{"formula": "Laves phase Mg2Cu3Si", "xc": "r2SCAN", "phonon-limited resistivity at room temperature along the most conductive direction (r2SCAN, with any spin-orbit correction) [μΩ-cm]": 4.42}
{"formula": "Ni1 O11 P4", "sg": "P21/c", "xc": "r2SCAN+U", "remark": "the magnetic order is undecided", "magnetic moment per atom [μ_B/atom]": 0.12}
{"formula": "Ga3 Pr1 Zn1", "sg": "I4mm", "case": "(112)-oriented surface", "xc": "r2SCAN", "γ_surf [J m-2]": 0.78}
{"formula": "Ge4 Hf3 Ni4", "sg": "Immm", "xc": "r2SCAN", "smallest zone-centre mode Grüneisen parameter γ_i (ω > 50 cm⁻¹)": 1.56, "Grüneisen parameter γ of the highest Γ-point mode": 1.91, "slope of wavenumber versus pressure for the highest mode at the Brillouin zone centre [cm⁻¹ per GPa]": 3.23, "maximum zone-center phonon frequency without the nonanalytic correction [1/cm]": 291, "pressure coefficient of the highest-frequency Raman mode [cm⁻¹ per GPa]": 3.23, "bulk modulus from hydrostatic compression [GPa]": 173}
{"formula": "Ba1 F7 Ga1 Zn1", "sg": "P21/c", "case": "gap: HSE06, wavelength: 589, thickness: 500", "xc": "r2SCAN", "computed Kane energy parameter of the lowest vertical band-to-band transition [eV]": 0.00}
{"formula": "ordered Mg0.25Hg0.5Cd0.25Te", "sg": "I-42m", "case": "(001)-oriented surface", "xc": "r2SCAN+rVV10", "γ_surf [J m-2]": 0.23}
{"formula": "Ag2 Ba1 O4", "sg": "I41/a", "xc": "r2SCAN+U", "Γ_4ph/Γ_total of heat-carrying phonons at room temperature (r2SCAN+U, BTE) [%]": 4.4}
{"formula": "Np1 S3 Y2", "sg": "I4/mmm", "xc": "time-dependent r2SCAN", "energy loss at the strongest EEL peak by time-dependent density functional theory [eV]": 18.3}
{"formula": "B6 Y1", "sg": "Pm-3m", "xc": "r2SCAN", "computed energy band gap [eV]": 0.00}
{"formula": "KScTe2", "sg": "R-3m", "xc": "HSE06", "computed minimum vertical gap between the valence and conduction bands [eV]": 2.24, "computed band gap including spin-orbit coupling [eV]": 1.28, "mass density [g/cm³]": 4.33, "energy above the lowest-energy combination of other phases [meV per atom]": -67}
{"formula": "Ge1 Sc4 Se3", "sg": "C2/m", "xc": "r2SCAN", "a* minus b* in the CIE L*a*b* colour space": -8.3}
{"formula": "Cu2 F9 Fe1", "sg": "P-3m1", "xc": "r2SCAN+U", "volume [Å³/atom]": 13.3}
{"formula": "In1 Te5", "sg": "Cm", "case": "(11-2)-oriented surface", "xc": "r2SCAN+rVV10", "γ_surf [J m-2]": 0.29}
{"formula": "delafossite CuFeO2", "sg": "R-3m", "xc": "r2SCAN+U", "mean free path at which the normalized cumulative κ_ph reaches 0.5 at room temperature in r²SCAN+U BTE calculations [nm]": 76.2, "Γ_4ph/Γ_total of heat-carrying phonons at room temperature (r2SCAN+U, BTE) [%]": 20.5}
{"formula": "Ag1 Ge3 Te4", "sg": "Pm", "xc": "Boltzmann equation in the hybrid HSE06", "remark": "without scattering by electrons; metallic, and in good metals electrons carry most of the heat; the lattice part leaves out scattering by electrons, so may be too high", "ratio of κ_L along the most conductive direction to that along the least conductive at room temperature (Boltzmann transport, HSE06)": 2.12, "LTC in the most thermally resistive direction at room temperature from the phonon Boltzmann equation at the HSE06 level [W/mK]": 0.53, "HSE06 lattice thermal conductivity κ_lat at room temperature, averaged over x, y and z [W/mK]": 0.847}
{"formula": "LaPdCd2", "sg": "Cmcm", "case": "(131) surface", "xc": "r2SCAN+rVV10", "work function Φ [eV]": 3.45}
{"formula": "Ca3 Mo1 O6", "sg": "P21/c", "xc": "r2SCAN+rVV10", "mass density [g/cm³]": 4.10, "energy above the lowest-energy combination of other phases [meV per atom]": 0, "cohesive energy [eV per atom]": 5.95}
{"formula": "ordered Hf0.75Zr0.25N", "sg": "Pm-3m", "xc": "r2SCAN", "mass density [g/cm³]": 12.11, "energy above the lowest-energy combination of other phases [meV per atom]": 51, "cohesive energy [eV per atom]": 7.38, "density of states at the Fermi level [per eV per atom]": 0.31}
{"formula": "α-Ti2O3", "case": "(0001)-oriented surface", "xc": "r2SCAN", "γ_surf [J m-2]": 1.84}
{"formula": "PbTi2O5", "sg": "Pmmn", "xc": "HSE06", "computed minimum vertical gap between the valence and conduction bands [eV]": 3.98, "computed band gap including spin-orbit coupling [eV]": 3.74}
{"formula": "Na4 O4 Ti1", "sg": "P-1", "xc": "HSE06, of the electrons alone, at long wavelengths", "refractive index anisotropy (Δn)": 0.022, "refractive index n": 1.605}
{"formula": "Ga1 N2 Y1", "sg": "Pmc21", "xc": "HSE06", "volume [Å³/atom]": 14.4}
{"formula": "Cr2 Mn1 O8", "sg": "Pnnm", "xc": "r2SCAN+U", "bulk modulus B [GPa]": 38}
{"formula": "Bi2Ga4O9", "sg": "Pbam", "xc": "r2SCANh, of the electrons alone, at long wavelengths", "refractive index anisotropy (Δn)": 0.057, "refractive index n": 2.023, "measured": "refractive index = 2.113 (at 580 nm, middle principal value, prism method)"}
{"formula": "Pd13 Te2", "sg": "C2/m", "case": "(20-1)-oriented surface", "xc": "r2SCAN", "γ_surf [J m-2]": 1.19}
{"formula": "Ag2 Mn1 S4 Si1", "sg": "I-4", "case": "start: HSE06", "xc": "DFT (HSE06)", "E_g (HSE06 starting point for G₀W₀) [eV]": 2.91}
{"formula": "BeGeAsP", "sg": "Cc", "xc": "HSE06", "formation enthalpy [eV per atom]": -0.29}
{"formula": "Co1 Si4", "sg": "I4/mmm", "xc": "r2SCAN", "formation enthalpy [eV per atom]": -0.11}
{"formula": "Mg3In2Se6", "sg": "R-3m", "case": "temperature: 900, bands: hse06, carriers: electrons, doping: 19", "xc": "AMSET without the carriers' screening of phonons (r2SCAN's bands fitted to HSE06's, with spin-orbit coupling)", "AMSET thermopower at n = 10¹⁹ cm⁻³ and T = 900 K [μV/K]": -219, "n-type PF_max at 900 K calculated with AMSET [μW/(cm K²)]": 2.5, "AMSET power factor at 900 K and optimal electron doping along the most favourable axis [μW/(cm K²)]": 3.6, "AMSET peak σS² along the most favourable axis divided by σS² along the least favourable axis at equal n-type doping and 900 K": 11.8, "peak dimensionless figure of merit for electron carriers at 900 K with an assumed phonon thermal conductivity κ_ph": 0.19}
{"formula": "Mn1 O4 V1", "sg": "C2/c", "xc": "r2SCAN+U", "highest magnetic moment on any atom [Bohr magnetons]": 3.33, "magnetic polarization J [T]": 0.00, "ferromagnetic stabilization energy relative to the lowest competing magnetic order [meV per magnetic atom]": -2}
{"formula": "Ru5 Y1 Zr4", "sg": "P4/mmm", "xc": "r2SCAN", "volume [Å³/atom]": 17.8}
{"formula": "MgAl2GeN4", "sg": "I-42m", "xc": "r2SCAN", "formation enthalpy [eV per atom]": -1.15}